DFT results

NiAu3As8 (nickel gold arsenide) [R-3, no. 148], palladium replacing gold (Pd_Au), dopant: Pd, 16.7% by r2SCAN meta-GGA -> a 8.611 Å, c-axis lattice parameter 10.56 Å, mean dopant-site bond length (CN = 6) 2.533 Å, relative change in mean atomic volume -1.300 %
Cs4AuBr3 (cesium gold bromide) [Cmmm, no. 65], tellurium replacing bromine (Te_Br) (site 1 of 2), site fraction 1/12 by HSE06 hybrid DFT -> a 10.50 Å, b lattice parameter 14.79 Å, c-axis lattice parameter 5.242 Å, mean dopant-site bond length (CN = 6) 3.826 Å, relative change in mean atomic volume 1.391 %
intermetallic IrPt [P4/nmm, no. 129] by r2SCAN meta-GGA -> a 2.743 Å, c-axis lattice parameter 7.852 Å
CsVS3 [P-1] by DFT (PBEsol) -> a 5.807 Å, b lattice parameter 7.066 Å, c-axis lattice parameter 7.769 Å
Ti2C (titanium carbide) [R-3m, no. 166], phosphorus replacing carbon (P_C), site fraction 1/12 by r2SCAN meta-GGA -> a 3.112 Å, c-axis lattice parameter 14.48 Å, mean dopant-site bond length (CN = 6) 2.323 Å, relative change in mean atomic volume 2.232 %
TiVO3 (titanium vanadium oxide) [R32, no. 155] by r2SCAN meta-GGA -> a 5.006 Å, c-axis lattice parameter 14.09 Å
cubic O3Re by DFT (PBEsol) -> a 3.746 Å, D_calc 7.398 g/cc, mean nearest-neighbour (NN) spacing 1.873 Å, average distance from Re to its 6 nearest neighbors 1.873 Å [experimental value: a = 3.742 Å (O3Re type, simple cubic), density = 7.424 g/cm³ (cubic, 293 K, X-ray density)]
Ba6Ag5Ga [C2/m], In substituting for Ag (site 3 of 3), 1 in 10 by r2SCAN meta-GGA -> a 10.09 Å, b lattice parameter 17.32 Å, c-axis lattice parameter 5.766 Å, mean dopant-site bond length (CN = 14) 3.779 Å, relative change in mean atomic volume 1.126 %
CrPd2Au [P4/mmm], Ni substituting for Cr, 1 in 8 by r2SCAN meta-GGA -> a 3.991 Å, c-axis lattice parameter 3.859 Å, mean dopant-site bond length (CN = 12) 2.773 Å, relative change in mean atomic volume -0.442 %
UV2O6 (uranium vanadium oxide) [P-31m, no. 162] by DFT (PBEsol) -> a 4.927 Å, c-axis lattice parameter 4.807 Å [experimental value: a = 4.986, c = 4.755 Å (diffraction)]
Sr2TiPd3As4 (strontium titanium palladium arsenide) [P-4m2, no. 115], barium replacing strontium (Ba_Sr), dopant: Ba, 25% by r2SCAN meta-GGA -> a 4.395 Å, c-axis lattice parameter 10.64 Å, mean dopant-site bond length (CN = 17) 3.455 Å, relative change in mean atomic volume 1.620 %
CaSi2 (calcium silicide) [I41/amd, no. 141], cadmium replacing calcium (Cd_Ca), site fraction 1/18 by r2SCAN meta-GGA -> a 4.260 Å, c-axis lattice parameter 13.51 Å, mean dopant-site bond length (CN = 12) 3.165 Å, relative change in mean atomic volume -0.108 %
B-O5Ta2, iridium replacing tantalum (Ir_Ta), site fraction 1/8 by HSE06 hybrid DFT -> a 12.79 Å, b lattice parameter 4.877 Å, c-axis lattice parameter 5.505 Å, mean dopant-site bond length (CN = 6) 1.961 Å, relative change in mean atomic volume -0.790 %
Cu2ZrAs2 (copper zirconium arsenide) [P-3m1, no. 164] by r2SCAN meta-GGA -> a 3.948 Å, c-axis lattice parameter 6.352 Å, D_calc 7.132 g/cc, mean nearest-neighbour (NN) spacing 2.467 Å, average distance from Zr to its 6 nearest neighbors 2.771 Å
intermetallic Hf4CuZn [P4/mmm, no. 123], platinum replacing copper (Pt_Cu), site fraction 1/4 by r2SCAN meta-GGA -> a 3.188 Å, c-axis lattice parameter 11.24 Å, mean dopant-site bond length (CN = 12) 2.965 Å, relative change in mean atomic volume 0.500 %
1T-HfSe2 [P-3m1, no. 164], indium replacing hafnium (In_Hf), dopant: In, 5.56% by r2SCAN+D3(BJ) -> a 3.758 Å, c-axis lattice parameter 6.184 Å, mean dopant-site bond length (CN = 6) 2.746 Å, relative change in mean atomic volume -0.057 %
Hf3Si [Pm-3m] by r2SCAN meta-GGA -> a 4.253 Å, D_calc 12.16 g/cc, mean nearest-neighbour (NN) spacing 3.008 Å, shortest interatomic contact 3.008 Å
FeB4O7 [Cmcm] by r2SCAN meta-GGA -> a 10.82 Å, b lattice parameter 6.564 Å, c-axis lattice parameter 5.182 Å [experimental value: a = 10.883 Å (single crystal, single-crystal diffraction, on the paper's own axes)]
SbSI [C2/m], N substituting for S, 1 in 12 by r2SCAN+D3(BJ) -> a 12.78 Å, b lattice parameter 4.022 Å, c-axis lattice parameter 8.876 Å, mean dopant-site bond length (CN = 3) 2.089 Å, relative change in mean atomic volume -1.231 %
InNbO4 (indium niobium oxide) [P2/c, no. 13], rhenium replacing niobium (Re_Nb), site fraction 1/4 by HSE06 hybrid DFT -> a 4.833 Å, b lattice parameter 5.759 Å, c-axis lattice parameter 5.171 Å, mean dopant-site bond length (CN = 6) 1.965 Å, relative change in mean atomic volume -0.170 %
CGaTi2 MAX phase, iridium replacing gallium (Ir_Ga), site fraction 1/8 by r2SCAN meta-GGA -> a 3.059 Å, c-axis lattice parameter 13.30 Å, mean dopant-site bond length (CN = 12) 2.905 Å, relative change in mean atomic volume -1.023 %
Al2As3Ga4P3 [Pm, no. 6], tin replacing phosphorus (Sn_P) (site 1 of 3), site fraction 1/6 by r2SCAN meta-GGA -> a 6.821 Å, b lattice parameter 3.985 Å, c-axis lattice parameter 9.813 Å, mean dopant-site bond length (CN = 4) 2.575 Å, relative change in mean atomic volume 3.221 %
SnAl4O7 (tin aluminum oxide) [Pmn21, no. 31], bismuth replacing tin (Bi_Sn), site fraction 1/4 by HSE06 hybrid DFT -> a 12.64 Å, b lattice parameter 5.197 Å, c-axis lattice parameter 4.997 Å, mean dopant-site bond length (CN = 3) 2.409 Å, relative change in mean atomic volume -0.415 %
intermetallic MnFe5PtPd [Amm2, no. 38], silver replacing palladium (Ag_Pd), site fraction 1/4 by r2SCAN meta-GGA -> a 3.027 Å, b lattice parameter 8.436 Å, c-axis lattice parameter 8.339 Å, mean dopant-site bond length (CN = 14) 2.769 Å, relative change in mean atomic volume 0.502 %